| Crystal | Space group | Case | Functional | Remark | Result | measured |
|---|---|---|---|---|---|---|
| Mg<sub>2</sub>RhAu | Fm-3m | (1 1 0)-oriented surface, 8.9 Å thick film | MS1 | - | E<sub>vac</sub> − E<sub>F</sub> 4.25 eV | - |
| Ba<sub>4</sub>Zn<sub>2</sub>AgAl | Pmm2 | - | GAM | doubtful: it includes the strain energy of another functional's geometry | ΔE<sub>mix</sub> vs. Pmm2 Ba<sub>4</sub>Zn<sub>3</sub>Al and Pmm2 Ba<sub>4</sub>Ag<sub>3</sub>Al -10.61 meV/atom | - |
| NaFeH<sub>3</sub> | P6<sub>3</sub>/mmc | (11-20)-oriented surface, 5.0 Å thick film | PBEsol | - | distance between the top and bottom atomic planes of the slab 4.242 Å; minimum distance between any two atoms 1.672 Å | - |
| Ba<sub>8</sub>Ir<sub>4</sub>Al<sub>3</sub>Ga | R3m | - | HSE06 | - | formation energy -0.42 eV/atom | - |
| Mn<sub>2</sub>Hg<sub>5</sub> | P4/mbm | (1 0 0)-oriented surface, 4.9 Å thick film | PBEsol+DMFT | - | largest paramagnetic-state d-shell local moment at long times 3.841 Bohr magnetons; maximum instantaneous local moment of a d shell 3.889 Bohr magnetons | - |
| Sr<sub>2</sub>AlGeBi | P2<sub>1</sub>/m | - | WC | - | formation energy -0.65 eV/atom | - |
| ScCo | Pm-3m | Hf<sub>Sc</sub> defect, substituted fraction x = 1/16 | SCAN+rVV10 | doubtful: the moment doesn't fit the electron count, so bands are partly filled on this k-mesh | total magnetization of the cell 6.783 Bohr magnetons; largest local magnetic moment (spin contribution) 1.141 Bohr magnetons | - |
| rhombohedral BaBiO<sub>3</sub> | - | - | rSCAN | doubtful: it includes the strain energy of another functional's geometry | formation energy -2.05 eV/atom | - |
| Mn<sub>3</sub>Ge | Pm-3n | - | TM | - | electronic density of states near the Fermi level (within about 0.4 eV) 1.294 states/eV per atom; electron spin polarization in an energy window around E<sub>F</sub> 47.58 %; largest local magnetic moment (spin contribution) 1.379 Bohr magnetons | Mn3Ge (P63/mmc): ordered moment = 2.5 μB (for Mn, roughly, at 100 K, by neutron diffraction, on a powder) |
| Na<sub>8</sub>Mo<sub>2</sub>N<sub>4</sub>SO<sub>3</sub> | P1 | - | PBEsol | doubtful: the cell and its end members may not have kept one structure | ΔE<sub>mix</sub> vs. P-1 Na<sub>4</sub>MoN<sub>2</sub>O<sub>2</sub> and P-1 Na<sub>4</sub>MoN<sub>2</sub>S<sub>2</sub> 13.97 meV/atom | - |
| TiAuZn<sub>2</sub> | - | (110) surface slab, thickness ≈ 9 Å | vdW-DF2 | - | electronic density of states near the Fermi level (within about 0.2 eV) 0.673 states/eV per atom | - |
| Ag<sub>8</sub>Al<sub>7</sub>Sn | R-3m | intermediate defect pair | PBEsol | doubtful | pairwise interaction energy ΔE<sub>int</sub> (positive = repulsive) -0.015 eV | - |
| BaPdTe | P6<sub>3</sub>/mmc | - | r²SCAN+D3(BJ) | - | theoretical widest band gap in the vicinity of the Fermi level 0.292 eV; theoretical electronic gap between occupied and empty levels 0.292 eV | - |
| Mn3FeB4 | Pm | - | r2SCAN | - | compression modulus 238 GPa | - |
| Ca<sub>2</sub>Pd<sub>3</sub>Si | R-3m | V<sub>Ca</sub><sup>0</sup> defect, 24-atom supercell | HISS | - | electronic density of states near the Fermi level (within about 0.4 eV) 0.218 states/eV per atom | - |
| Mg2MnGaN4 | Pmn21 | - | r2SCAN | - | electron effective mass m* 0.97 m_0 | - |
| Hf<sub>4</sub>ZrSSe<sub>9</sub> | P3m1 | Zr<sub>Hf</sub><sup>0</sup> defect (site 3 of 4), relative to the pure elements, supercell of 45 atoms | rVV10 | - | energy of formation -0.11 eV | - |
| CuZnF<sub>5</sub> | C2/c | - | r2SCAN | not the ground state | a 8.285 Å; lattice parameter b 6.091 Å; c 7.204 Å | - |
| Cs<sub>2</sub>MnF<sub>2</sub>Cl<sub>4</sub> | I4/mmm | (1 0 0)-oriented surface, 10.3 Å thick film | HISS | - | largest local magnetic moment (spin contribution) 2.913 Bohr magnetons | - |
| Ca3Ni4Sn4 | I-43m | neutral Ca-on-Sn antisite, 33-atom cell | PBEsol | - | electronic density of states near the Fermi level (within about 0.4 eV) 0.620 states/eV per atom | - |
| La<sub>4</sub>Cu<sub>2</sub>O | I4/mmm | - | SevenNet-0 (machine-learned potential) | doubtful: it relaxed to a cell whose proportions differ from the given one's by over 8% | shear modulus (VRH average) 13.91 GPa; Young's modulus (Voigt–Reuss–Hill average) 38.40 GPa; elastic stiffness coefficient c<sub>11</sub> 92.27 GPa; elastic stiffness coefficient c<sub>12</sub> 56.60 GPa; elastic stiffness coefficient c<sub>13</sub> 34.20 GPa; elastic stiffness coefficient c<sub>33</sub> 65.11 GPa | - |
| MgCd<sub>2</sub>ZnS<sub>4</sub> | R3m | (11-20)-oriented surface, 4.0 Å thick film | HSE06 | - | theoretical smallest direct gap 3.284 eV | - |
| Zr<sub>2</sub>WMoS<sub>8</sub> | Pm | Nb<sub>Zr</sub> defect (site 2 of 2), substituted fraction x = 1/8 | r²SCAN+D3(BJ) | - | electronic density of states near the Fermi level (within about 0.4 eV) 0.509 states/eV per atom | - |
| Ta<sub>3</sub>MoAs<sub>3</sub>P | Cm | V<sub>Ta</sub><sup>0</sup> defect (site 3 of 3), relative to the pure elements, supercell of 24 atoms | r2SCAN | - | energy of formation 2.41 eV | - |
| Pd<sub>6</sub>S | P-31c | Pt<sub>Pd</sub> defect, substituted fraction x = 1/36 | HISS | - | electronic density of states near the Fermi level (within about 0.4 eV) 0.318 states/eV per atom | - |
| Sr<sub>2</sub>Ti<sub>2</sub>AsSbOF<sub>2</sub> | I4mm | (1 0 0)-oriented surface, 6.1 Å thick film | PBEsol | - | electronic density of states near the Fermi level (within about 0.2 eV) 0.544 states/eV per atom | - |
| Ba<sub>4</sub>SnP | P4/mmm | - | HSE06 | - | electronic density of states near the Fermi level (within about 0.2 eV) 0.512 states/eV per atom | - |
| Na<sub>5</sub>HCl<sub>4</sub> | R-3m | (11-20)-oriented surface, 5.8 Å thick film | HSE06 | - | theoretical smallest direct gap 3.936 eV | - |
| Ta6Ir5Ru3Al2 | I4mm | - | rSCAN | - | electronic density of states near the Fermi level (within about 0.4 eV) 0.655 states/eV per atom | - |
| Co4Ni4Cu5Ru | Pm | - | HSE06 | - | theoretical E<sub>g</sub> 0.00 eV | - |
| Ti<sub>5</sub>Au<sub>2</sub>Al | I4/mmm | (1 0 0)-oriented surface, 6.0 Å thick film | r2SCAN | - | surface energy γ 1.84 J m-2 | - |
| Pt2Ag3 | P42/m | (001) surface, 8.0 Å film | r2SCAN | - | mean NN distance 2.769 Å; distance between the top and bottom atomic planes of the slab 6.168 Å; minimum distance between any two atoms 2.704 Å | - |